Formula; Space group; Case; measured; Functional; Remark; Result
orthorhombic InS (001); Pnnm, no. 58; film 5.9 angstroms in thickness; bulk InS (Pnnm): smallest direct gap 2.45 eV (single crystal, 290 K, electroreflectance); DFT (PBEsol); -; computed direct band gap 0.978 eV
AgCuZn2 (110); P4/mmm, no. 123; film 4.3 angstroms in thickness; -; PBE+D3; doubtful: it includes the strain energy of another functional's geometry; specific surface energy 1.5 J/m^2
AlGaN2; -; (100) slab, ~10 Å slab cut parallel to {11-20} of the hexagonal parent structure, with In occupying the outermost Al sites; -; DFT (PBEsol); -; ionisation energy 5.4 eV
2H-SSeW; -; 2D slab, number of layers: 2; SSeW (alloy, P63/mmc): optical gap 1.77 eV (1 layer, micro-photoluminescence peak); HSE06@PBE; -; computed direct band gap 1.587 eV
chalcopyrite BeN2Si (110); -; film 8.6 angstroms in thickness; -; hybrid DFT (HSE06); -; computed direct band gap 4.220 eV
FePt (11-20); R-3m, no. 166; film 5.4 angstroms in thickness; -; DFT (PBEsol); -; magnetic moment per atom 1.7 μB per atom
4H-SZn; P6_3mc, no. 186; Ga_Zn center (site 1 of 2), 1 in every 16 substituted; -; DFT (PBE); doubtful: the moment doesn't fit the electron count, so bands are partly filled on this k-mesh; "total spin magnetic moment of the cell 0.667 μ_B; largest single-site spin moment (m_max) 0.213 μ_B"
AlNZr2 MAX phase (10-10); -; film 5.6 angstroms in thickness; -; DFT (PBE); -; workfunction 4.1 eV
Ti3Nb2N5; Immm; (001) surface, 22.8 Å film; -; DFT (PBE); -; electronic density of states near the Fermi level (within about 0.2 eV) 0.462 states/eV per atom
monoclinic O2Zr (001); P2_1/c, no. 14; film 10.6 angstroms in thickness; O2Zr (phase not stated): electron affinity 2.4 eV; rSCAN; -; E_vac − E_CBM 3.2 eV
PdAs2; I4/mmm; neutral As vacancy, 27-atom cell, As-rich; -; PBE+D3(BJ); -; formation energy E_f 0.0 eV
Co; -; (0001) slab, around 12 angstroms thick, outermost cobalt swapped out for ruthenium; -; DFT (PBEsol); -; magnetic moment per atom 0.9 μB per atom